DFT results

At the PBEsol level, Au2 Ba1 Mg1 Si2 in P-3m1, trigonal shows a bulk resistivity at room temperature of 40 micro-ohm cm.
According to BEEF-vdW, MgTaCu2 in Fm-3m has a ΔEf of 0.1 eV atom⁻¹.
At the LDA level, Mg1 O4 in P2/m, monoclinic shows a ΔEf of -1.1 eV atom⁻¹.
At the PET-OMAD-S (machine-learned potential) level, Mg1 Sn1 Te4 Zn2 in I-4, tetragonal shows a ΔEf of -0.4 eV atom⁻¹.
At the PBEsol level, trigonal BaSi2 in P-3m1 (-2.4% uniaxial strain along [0001]) shows a mean atomic volume of 24 Å^3/atom. In the lab, unstrained BaSi2 (P-3m1) shows a volume of 25.20 Å³/atom (diffraction).
At the PET-OMat-S (machine-learned potential) level, LiLu2RuO6 in P21/c (-1.6% uniaxial strain along [010]) shows a mean atomic volume of 11 Å^3/atom.
According to OFR2, Ir2 Pt1 in I4/mmm, tetragonal has a mean atomic volume of 14 Å^3/atom.
At the TM level, N1 Sc4 Se3 in Cmmm, orthorhombic shows a DOS near EF (about ±0.2 eV) of 0.398 states/eV per atom.
According to PBEsol, C1 Lu4 S3 in I4/mmm, tetragonal (remark: without LO-TO splitting) has a highest Γ-point phonon frequency of 504 cm-1.
At the BEEF-vdW level, Ag1 Mg2 Ni1 in Fm-3m, cubic shows a lowest Γ-point phonon frequency excluding acoustic modes (imaginary reported as negative) of 101.0 cm-1.
At the HSE06 level, BiAlO2S in P4mm shows an electron effective mass of 0.40 m_e.
At the r2SCAN level, ordered TiIn0.5Al0.5 in I-4m2, tetragonal shows a mass density of 5.562 g/cm3, a mean distance to the closest neighbouring atom of 2.803 Å, a lattice parameter a of 3.964 Å, a c-axis lattice parameter of 9.027 Å and a ⟨d⟩ from the Ti site to its 12 NNs of 2.937 Å.
At the HSE06 level, As1 Br1 Cl1 Cu1 Li4 in Imm2, orthorhombic shows a mean atomic volume of 22 Å^3/atom.
At the PBEsol level, Mo1 Si2 V1 in Pmm2, orthorhombic shows a Poisson's ratio (Voigt–Reuss–Hill average) of 0.370, a longitudinal wave speed cL in a polycrystal of 6.594 km/s, a transverse acoustic velocity vT in polycrystalline form of 2.993 km/s and a Debye temperature from elastic wave velocities of 420.4 K.
At the MACE-MPA-0 (machine-learned potential) level, Sc2PbTiO6 in R3 shows a shear modulus (VRH average) of 54.44 GPa, an aggregate Young's modulus Y (VRH) of 144.4 GPa, an elastic constant C11 of 234.0 GPa, an elastic constant C12 of 116.6 GPa, an elastic constant C13 of 85.61 GPa and an elastic constant C33 of 212.9 GPa.
According to MACE-MPA-0 (machine-learned potential), Au1 Cl6 Cs2 Cu1 in I4/mmm, tetragonal has a lowest Γ-point phonon frequency excluding acoustic modes (imaginary reported as negative) of 25.83 cm-1.
At the PBEsol+D3 level, F in R-3m, rhombohedral (at p = 1.5 GPa) shows a mean atomic volume of 13 Å^3/atom.
According to r2SCAN, Co2PtNiSi2 in P-4m2 has a mean atomic volume of 13 Å^3/atom.
According to r2SCAN, Cd2 Hg2 S1 Se1 Te2 in Cmm2, orthorhombic has a lattice parameter a of 8.928 Å, a length of lattice vector b of 8.946 Å, a c-axis lattice parameter of 6.257 Å, a mass density of 6.594 g/cm3 and a mean distance to the closest neighbouring atom of 2.661 Å.
According to PBEsol, Be1 Cd1 S1 Se1 in Cm, monoclinic has a lowest Γ-point phonon frequency excluding acoustic modes (imaginary reported as negative) of 30.97 cm-1, a relative permittivity εr (electronic contribution, averaged over directions) of 6.595 and a static refractive index n(0) averaged over directions of 2.568.
At the HSE06 level, Rh in P63/mmc (+2% biaxial strain in the (0001) plane) shows a DOS near EF (about ±0.2 eV) of 1.148 states/eV per atom and a Fermi velocity averaged over the Fermi surface of 4.487 10⁵ m/s.
At the LDA level, TiNbGaC in P63mc shows a mean atomic volume of 13 Å^3/atom.
According to HSE06, stannite-type Cu2ZnGeSe4 (biaxially strained by +2% in the (001) plane) has a computed min. direct gap of 0.814 eV, an energy relative to the unstrained structure of 4.320 meV/atom and an average in-plane normal stress (+ tensile, − compressive) of 1.541 GPa. Experiment gives unstrained Cu2ZnGeSe4 (I-4) a band gap of 1.38 eV (powder, diffuse reflectance).
At the PBEsol level, In2 Li1 Rh1 in Fm-3m, cubic shows a DOS near EF (about ±0.2 eV) of 0.367 states/eV per atom, a Fermi velocity averaged over the Fermi surface of 9.075 10⁵ m/s, a polarization-averaged intraband plasma energy of 7.033 eV and a direction-averaged ρλ of 9.339 10⁻¹⁶ Ω m².